First-principles data

## CsRbKCrF6 (space group F-43m)
DFT-r2SCAN results
largest single-site spin moment (m_max): 2.846 Bohr magnetons

## α-cristobalite SiO2 (space group P43212), H_i^{×}, periodic cell with 24 atoms
DFT-PBEsol results
remark: doubtful
largest single-site spin moment (m_max): 0.365 Bohr magnetons

## B2 SiCo, Pt_Co, site fraction 1/16
DFT-r2SCAN results
largest single-site spin moment (m_max): 1.038 Bohr magnetons

## LaP3O9 (space group C2221), N_O (site 4 of 5), site fraction 1/18
DFT-r2SCAN results
remark: doubtful: differences from other cells or methods may come from unequal k-meshes, smearings or other settings
largest single-site spin moment (m_max): 0.576 Bohr magnetons

## SiGe2N4 (space group P21/m), Va_Ge^{×} (site 1 of 2), periodic cell with 28 atoms
DFT-PBE results
largest single-site spin moment (m_max): 0.962 Bohr magnetons

## Ba2OI2 (space group Ibam), P_O, site fraction 1/10
DFT-r2SCAN results
remark: doubtful
largest single-site spin moment (m_max): 0.548 Bohr magnetons

## TaVN2 (space group P-6m2), (11-20) surface, 8.5 Å slab
DFT-PBEsol results
remark: doubtful
largest single-site spin moment (m_max): 0.650 Bohr magnetons

## TiNbO4, (100)-cut slab, t_film ≈ 13 Å, surface ∥ parent {110}_tet, S replacing the outermost O
HSEsol results
largest single-site spin moment (m_max): 0.215 Bohr magnetons

## CrFeO3 (space group R-3)
DFT-r2SCAN results
largest single-site spin moment (m_max): 3.970 Bohr magnetons

## Sc2O2S (space group P63/mmc), Va_Sc^{×}, periodic cell with 30 atoms
DFT-r2SCAN results
largest single-site spin moment (m_max): 0.134 Bohr magnetons

## pyrolusite (MnO2)
DFT-HSE06 results
largest single-site spin moment (m_max): 2.514 Bohr magnetons
experiment: ordered moment 2.34 μB (for Mn)

## Mg3H2Cl4 (space group I4/mmm), Va_Mg^{×} (6-fold site), periodic cell with 36 atoms
DFT-PBEsol results
remark: doubtful
largest single-site spin moment (m_max): 0.651 Bohr magnetons

## ordered Ge1.5Si1.5N4 (space group Pm), Ga_Si (site 2 of 3), site fraction 1/6
DFT-r2SCAN results
largest single-site spin moment (m_max): 0.196 Bohr magnetons

## Sr2ZrRuO6 (space group I4/m)
DFT-HSE06 results
largest single-site spin moment (m_max): 1.173 Bohr magnetons

## GeCrTe3, sheet
DFT-HSE06 results
largest single-site spin moment (m_max): 3.240 Bohr magnetons

## ordered Ga0.625Al0.375As (space group P3m1), Va_Ga^{×} (site 4 of 5), periodic cell with 48 atoms
RPBE results
largest single-site spin moment (m_max): 0.250 Bohr magnetons

## ordered AlAs0.5P0.5 (space group P3m1), Va_Al^{×} (next to 1 As and 3 P), periodic cell with 32 atoms
DFT (LDA) results
largest single-site spin moment (m_max): 0.115 Bohr magnetons

## YScInN3 (space group Imm2), Va_Sc^{×}, periodic cell with 30 atoms
DFT-r2SCAN results
largest single-site spin moment (m_max): 0.269 Bohr magnetons

## ScGa2Al3N6 (space group Cm), neutral N vacancy (site 2 of 6), 36-atom cell
r²SCAN+rVV10 results
largest single-site spin moment (m_max): 0.067 Bohr magnetons

## ordered Hf0.5Zr0.5SiO4 (space group I-4m2), N_O (site 1 of 2), N doping level: 12.5%
DFT-PBE results
remark: doubtful
largest single-site spin moment (m_max): 0.531 Bohr magnetons

## CeFeSi (space group P4/nmm), (100) surface, 4.0 Å slab
DFT-PBE results
largest single-site spin moment (m_max): 0.278 Bohr magnetons

## ordered Hf0.25Zr0.5Ti0.25O2 (space group P2), As_O (site 4 of 4), As doping level: 4.17%
mBJ results
largest single-site spin moment (m_max): 0.448 Bohr magnetons

## WN2 (space group Fd-3m), O_N, site fraction 1/16
DFT-HSE06 results
largest single-site spin moment (m_max): 0.066 Bohr magnetons

## GdGa3O6 (space group R3)
DFT-r2SCAN results
largest single-site spin moment (m_max): 6.751 Bohr magnetons